crystal  symmetry  case  theory  remark  highest zone-center phonon frequency [cm⁻¹]  measured
HfSTe  -  sheet  GGA-PBE  without LO-TO splitting  298  -
Hf1 O6 Ru1 Sr2  No. 87  -  SevenNet-l3i5 (machine-learned potential)  without LO-TO splitting  784  -
Ge1 Si3  No. 156  ε_biax = -2% in the (10-10) plane  Tersoff (force field)  without LO-TO splitting  540  Si0.75Ge0.25 (diamond-type random alloy, Fd-3m): highest zone-centre phonon = 502 cm⁻¹ (film, 300 K, Raman scattering)
Al6 Co2 Cu1 Ni1 Ti2  No. 25  -  MACE-MPA-0 (machine-learned potential)  without LO-TO splitting  379  -
zinc germanium dinitride (ZnGeN2)  No. 160  under an applied pressure of 10 GPa  PET-MAD-S 1.6 (machine-learned potential)  without LO-TO splitting  845  ZnGeN2 (Pna21) at ambient pressure: highest zone-centre phonon = 785.9 cm⁻¹ (single crystal, polarized micro-Raman)
Ge2 O6 Sn1 Ti1  No. 123  -  SevenNet-0 (machine-learned potential)  without LO-TO splitting  865  -
Ag1 H2 Li1  No. 31  -  DFT-LDA  without LO-TO splitting  1377  -
Bi2 Se1 Te2  -  two-dimensional crystal  DFT-LDA  without LO-TO splitting  168  -
TiSi2C3  I-4m2  -1% biaxial strain in the (001) plane  GGA-PBE  without LO-TO splitting  823  -
As2 Ga3 P1  No. 8  uniaxial strain ε = +2% along [010]  GGA-PBE  without LO-TO splitting  333  -
As1 Cu2 Fe2 P1  No. 99  -  PET-OMat-S (machine-learned potential)  without LO-TO splitting  394  -
In2Ga2AlN5  R3m  -  PET-OMat-S (machine-learned potential)  without LO-TO splitting  730  -
S1 Ta1 Te1  -  two-dimensional crystal  GGA-PBE  without LO-TO splitting  319  -
vaterite calcium carbonate (Ama2 model)  -  -  GGA-PBE  without LO-TO splitting  1509  CaCO3 (Pnma): highest zone-centre phonon = 1575 cm⁻¹ (298 K, Raman spectroscopy)
C2 Nb1 Ta1  No. 123  -  GGA-PBE  without LO-TO splitting  600  -
In1 N3 Y2  No. 71  -  GGA-PBE  without LO-TO splitting  495  -